At the PBE level, InGa$_{2}$Al$_{3}$P$_{6}$ [Pm, #6] (+1% equibiaxial strain in (010)) shows a calculated direct band gap of 1.493 eV. According to PBE, Li$_{8}$GeO$_{6}$ [P6$_{3}$cm, #185] (uniaxially strained by +4.5% along [1$\bar{1}$00]) has a calculated direct band gap of 3.874 eV. Experimentally, unstrained LiF (Fm-3m) has a band gap of 14.2 eV. At the HSE06@PBE level, lithium fluoride (uniaxially strained by +0.8% along [001]) shows a calculated direct band gap of 11.41 eV. In the lab, unstrained SnS2 (CdI2 type (C6), P-3m1) shows a smallest direct gap of 2.88 eV (direct transition, optical absorption). According to HSE06@PBE, 2H-tin disulfide [P$\bar{3}$m1, #164] (+2.4% equibiaxial strain in (0001)) has a calculated direct band gap of 1.909 eV. At the PBEsol level, GeSi$_{7}$ [Pm, #6] (uniaxially strained by +2.4% along [001], zero transverse strain) (remark: doubtful: the gap is so narrow that the bands may be crossed or inverted) shows a calculated direct band gap of 0.364 eV. In the lab, Ga2AlN3 (alloy, P63mc) shows a band gap of 4.09 eV (film, photoluminescence peak). According to PBE0@PBE, Ga2AlN3 [P63mc] has a calculated direct band gap of 4.511 eV. At the PBE level, a two-dimensional structure of SnBi$_{2}$Te$_{4}$ (using the GeBi$_{2}$Te$_{4}$ cell parameters) shows a calculated direct band gap of 1.071 eV. At the GW (G0W0@PBE) level, cubic perovskite yttrium orthoaluminate [Pm$\bar{3}$m, #221] (at 5 GPa) shows a calculated direct band gap of 5.304 eV. At the HSE06@PBE level, Ga$_{4}$Al$_{2}$P$_{3}$As$_{3}$ [Cm, #8] shows a calculated direct band gap of 1.708 eV. At the PBE0@PBE level, Mg$_{3}$CTe [Pm$\bar{3}$m, #221] (-0.8% equibiaxial strain in (001)) shows a calculated direct band gap of 1.988 eV. At the PBE+D3(BJ) level, Sb2Se2Te [R-3m] (+3% biaxial strain in the (0001) plane, other dimensions held) shows a calculated direct band gap of 0.200 eV. At the HSE06@PBE level, Cs$_{2}$In$_{2}$Br$_{3}$Cl$_{3}$ [Fmm2, #42] shows a calculated direct band gap of 2.151 eV. At the HSE06@PBE level, CsGaF$_{4}$ [I$\bar{4}$m2, #119] shows a calculated direct band gap of 8.143 eV. Experiment gives TiO2 (P42/mnm) a smallest direct gap of 3.2 eV (rutile). According to LDA, rutile TiO2 [P42/mnm] has a calculated direct band gap of 1.759 eV. At the LDA level, a two-dimensional structure of tin selenide (ε$_{biax}$ = +1.2% in plane) shows a calculated direct band gap of 0.782 eV. At the HSE06@PBE level, BaMgC$_{2}$O$_{6}$ [R$\bar{3}$m, #166] (ε$_{biax}$ = +2.25% in the (10$\bar{1}$0) plane, all other strains zero) shows a calculated direct band gap of 6.231 eV. At the PBE0 level, TiSiO4 [Cmmm] (+1.5% biaxial strain in the (010) plane, other dimensions held) shows a calculated direct band gap of 3.419 eV. In the lab, unstrained SiC (cubic, F-43m) shows a smallest direct gap of 6.0 eV (300 K). At the HSE06@PBE level, 3C-SiC [F-43m] (-0.5% biaxial strain in the (001) plane) shows a calculated direct band gap of 5.766 eV. Measurements on HgSe (F-43m) find a band gap of 0.0 eV (zero-gap material). At the LDA (VWN) level, cinnabar-type mercury selenide shows a calculated direct band gap of 0.546 eV. According to HSE06, CdInGaSe$_{4}$ [P222, #16] has a calculated direct band gap of 1.804 eV. According to HSE06@PBE, Ga$_{3}$P$_{2}$As [Imm2, #44] has a calculated direct band gap of 2.222 eV. According to HSEsol, Zn3SeTe2 [Imm2] has a calculated direct band gap of 1.912 eV. At the r²SCAN level, a sheet of InGaS2 shows a calculated direct band gap of 2.451 eV. In experiments on GaAl3O6 (alloy, R-3c), the band gap is 7.88 eV (film, XPS energy-loss onset). According to PBEsol, GaAl$_{3}$O$_{6}$ [Cm, #8] (uniaxially strained by -0.8% along [001]) has a calculated direct band gap of 4.061 eV. At the HSE06+D3(BJ) level, CdZnO$_{2}$ [P3m1, #156] (using the HgZnO$_{2}$ cell parameters) shows a calculated direct band gap of 1.305 eV. At the rev-vdW-DF2 level, Lu$_{4}$Ti$_{3}$O$_{12}$ [R$\bar{3}$, #148] shows a calculated direct band gap of 2.656 eV. At the PBEsol level, Zn$_{2}$Al$_{2}$O$_{5}$ [P6$_{3}$/mmc, #194] (at 12 GPa) shows a calculated direct band gap of 2.274 eV. According to AM05, MgCdZnO$_{3}$ [Imm2, #44] (uniaxially strained by +1.5% along [100]) has a calculated direct band gap of 0.777 eV. At the r²SCAN level, Pb$_{3}$CdS$_{4}$ [Pmmm, #47] shows a calculated direct band gap of 0.512 eV. According to PBE0, MoCrO$_{6}$ [Amm2, #38] has a calculated direct band gap of 4.072 eV. According to PBE0@PBE, Cd$_{4}$P$_{6}$ICl [C2, #5] (+1.6% equibiaxial strain in (010)) has a calculated direct band gap of 2.867 eV. According to HSE06, BaPbZr$_{2}$O$_{6}$ [Pmm2, #25] (ε$_{biax}$ = +3% in the (100) plane, all other strains zero) has a calculated direct band gap of 4.818 eV.